Computed values

BeTe (P6_3mc) by G0W0 with spin-orbit coupling → calculated Eg 3.13 eV; vs observed: BeTe (zincblende, F-43m): band gap = 2.7 eV
MgZn3O4 (Pm-3m) by r2SCAN → net spin moment 0.00 μB per atom